## SnI2O6F2 [P21]
r2SCAN+rVV10 results
volume: 14 Å³ per atom
observed: volume 14.82 Å³/atom (293 K, diffraction)

## tetragonal CoSe(001) slab, Se-terminated, with 2 Co beneath
r2SCAN+rVV10 results
work function: 4.8 eV